Computed values

Crystal & Symmetry & System & Functional & Result & expt. \\
\hline
tetragonal SbSO & I4/mmm, #139 & - & hybrid DFT (HSE06) & volume 17.3 Å³/atom & - \\
SrCuP & P-6m2 & - & DFT (PBEsol) & elastic Debye temperature 377.8 K & - \\
tetragonal Sr$_{4}$Ti$_{3}$O$_{10}$ (strontium titanium oxide) & I4/mmm, #139 & biaxial ε$_{∥}$ = -1%, (001) plane & DFT (PBEsol) & lowest optical phonon at the zone centre (negative if imaginary) 74.15 cm⁻¹; mean electronic relative permittivity 5.664; long-wavelength refractive index (mean over directions) 2.380; birefringence (extraordinary less ordinary index) -0.063 & unstrained Sr4Ti3O10 (I4/mmm): electronic permittivity 4.7 (powder, infrared reflectivity fit) \\
trigonal Sn$_{3}$BiSbSe$_{6}$ & P312, #149 & - & HSEsol+SOC & density of states within about 0.4 eV of the Fermi level 0.132 states/eV per atom & - \\